Simulation summary

Q: What does PBEsol+D3(BJ) give for Mg3NSb [Pm-3m] (at a pressure of 4 GPa)?
A: The computed energy gap is 0.90 eV.
Experiment gives Mg3NSb (Pm-3m) a smallest direct gap of 1.3 eV (film, 295 K, optical absorption onset).

Task: estimate the optB88-vdW result for Ir2PdGa3 [P4/mmm] (applied [100]–[001] shear of +1.5%).
Answer: computed energy gap 0.00 eV